MACE-MPA-0 (machine-learned potential) run on Ti5Pb4 (space group No. 139) finished: mean atomic volume = 20 Å³/atom
vdW-DF2 run on Ba2LaRuO6 (space group No. 148), uniaxial strain ∥ [1-100]: -1.6% finished: maximum site-projected spin moment = 1.907 μ_B [measured: unstrained Ba2LaRuO6 (P-1): ordered moment = 1.96 μB (powder, for Ru, neutron diffraction)]
PBEsol run on VFeAs2 (space group Pmc21), spins 90° spiral finished: ⟨dNN⟩ = 2.370 angstrom
HSE06 run on Hf5S2Se8 (space group No. 12) finished: calculated minimum direct band gap = 1.277 eV
LDA (VWN) run on cubic SrTaO3, (110)-plane biaxial strain: +4.5%, cell clamped out of plane finished: D(E) averaged from about 0.2 eV below to about 0.2 eV above EF = 0.259 states/eV per atom
SevenNet-l3i5 (machine-learned potential) run on MnNiGe (space group No. 194) finished: heat of formation = -0.3 eV per atom
PBEsol run on Dy3Zn3Si2Ge (space group No. 189) finished: heat of formation = -0.6 eV per atom
mBEEF run on Pt3CuAl2 (space group P3m1), on the lattice of Ni3CuAl2 finished: D(E) averaged from about 0.2 eV below to about 0.2 eV above EF = 0.427 states/eV per atom